formula	symmetry	system	method	result	experiment
SrPbRu2O6	No. 38	+1.6% equibiaxial strain in (001)	DFT-PBEsol	cell length a 7.516 Å; unit-cell edge length b 3.269 Å; unit-cell edge length c 9.911 Å; ρ_calc 8.088 g/cc; average distance from each atom to its closest neighbor 2.101 Å; distance from ruthenium to the closest atom in its first coordination shell 1.948 Å	-
wurtzite SiC	-	sheared by +0.75% between the [1-100] and [0001] axes	DFT-PBEsol	minimum optical phonon frequency ω_min at the Γ point (imaginary modes negative) 253.3 cm^-1; ⟨ε_∞⟩ 7.157; isotropically averaged refractive index n(λ → ∞) 2.675	unstrained SiC (2H, P63mc): refractive index 2.6686 (at 500 nm); unstrained SiC (P63mc): electronic permittivity 6.84 (along c, long-wavelength limit of Cauchy fit to measured indices)